Computed values

## K2PdSe2 (space group Cmc21), in the K2PdS2 lattice
HSE06 results
onset of strong absorption (10 per μm): 2.824 eV
refractive index at 589 nm: 2.671
refractive index at 193 nm: 2.023
extinction coefficient at 193 nm: 1.413

## MgHF (space group Ima2)
LDA results
remark: doubtful: it includes the strain energy of another functional's geometry
formation energy: -2.0 eV/atom

## Sc4TeS2 (space group Cmcm)
LDA results
computed band gap: 0.0 eV

## AuIn3P2Te2 (space group P-4m2)
r2SCAN results
remark: without LO-TO splitting
highest zone-center phonon frequency: 302 cm-1

## NaCNS (space group Pbcm)
LDA results
hole mass (harmonic mean over directions): 2.117 m_e

## Ag5Al6 (space group Immm)
MACE-MPA-0 (machine-learned potential) results
remark: doubtful: it relaxed to a cell whose proportions differ from the given one's by over 8%; without LO-TO splitting
highest zone-center phonon frequency: 259 cm-1

## Ga4Bi3N (space group Pm-3m)
LAK results
density of states within about 0.2 eV of the Fermi level: 0.748 states/eV per atom

## CaGdPTe (space group R3m)
r2SCAN results
hole mass (harmonic mean over directions): 0.266 m_e
shear modulus (Hill average): 39.28 GPa
Young's modulus (Hill average): 96.09 GPa
elastic constant C11: 111.0 GPa
elastic constant C12: 29.29 GPa
elastic constant C13: 35.30 GPa

## Cs2N2F (space group C2/m)
PBEsol results
reflectance at 589 nm: 5.738 %
refractive index at 589 nm: 1.626
extinction coefficient at 589 nm: 0.067
refractive index at 193 nm: 1.818
extinction coefficient at 193 nm: 0.026

## ordered NbS1.5Te0.5, two-dimensional (2D) nanosheet, -0.8% uniaxial strain along the shortest lattice vector
r2SCAN results
computed band gap: 0.0 eV

## AlSiTe3 (space group C2/m), in the InSiTe3 lattice
evGW0@PBEsol results
computed smallest direct gap: 1.885 eV

## Sr2MnWO6 (space group P21/c), +2.4% (100) biaxial strain, out-of-plane dimension fixed
r2SCAN+rVV10 results
remark: not the ground state
largest spin moment on one atom: 4.361 μB
energy relative to the unstrained cell: 14.30 meV/atom
mean in-plane stress, positive in tension: 7.098 GPa
measured: unstrained Sr2MnWO6 (P21/c): ordered moment 4.54 μB (for Mn, 2.4 K, neutron powder diffraction)

## BaCu3O4 (space group Cmmm), uniaxial [001] strain of +0.75%
PBEsol+DMFT results
largest lasting moment of a d shell in the paramagnet: 0.467 μB
largest instantaneous moment of a d shell: 0.910 μB
mass enhancement of the quasiparticles: 3.228

## Mo7Rh6 (space group R-3m)
PBEsol results
density of states within about 0.4 eV of the Fermi level: 0.886 states/eV per atom

## NaHg2GaS4 (space group P1)
optB88-vdW results
remark: doubtful: it includes the strain energy of another functional's geometry
energy relative to the I-42m order: 20.89 meV/atom

## ordered Ta0.25Nb0.75CoP (space group Pm), P = 3 GPa
optB88-vdW results
density of states within about 0.4 eV of the Fermi level: 0.699 states/eV per atom